First-principles data

We ran HSE06@PBE on ordered SnS₁.₂₅Se₀.₇₅ in R3m, rhombohedral and found that its theoretical band gap is 1.35 eV. Experiment gives SnS1.25Se0.75 (alloy, P-3m1) an optical gap of 1.71 eV (300 K, piezoreflectance).
We ran AM05 on FeCoB₂ in I-4m2, tetragonal and found that its DOS near EF (about ±0.2 eV) is 0.532 states/eV per atom, its spin polarization near the Fermi level is -49.99 % and its highest spin magnetic moment among all atomic sites is 1.581 Bohr magnetons.